Computed values

PBEsol gives trigonal ordered Mg<sub>0.25</sub>Zn<sub>0.75</sub>O in P3m1 (biaxially strained by +1.2% in the (0001) plane) an average electron effective mass of 0.19 m0.
revPBE predicts that rock-salt HfN in Fm-3m has a mean atomic volume of 12 Å3/atom. In the lab, it shows a volume of 11.53 Å³/atom (diffraction).
PBE gives Pb2HfZrO6 in R3m an average electron effective mass of 0.35 m0.
PBE predicts that orthorhombic AuCuSn<sub>8</sub> in C222 (biaxially strained by +1% in the (001) plane) has a near-Fermi-level density of states (DOS, window half-width ≈ 0.2 eV) of 0.459 states/eV per atom and a strain energy E<sub>s</sub> of 1.169 meV/atom.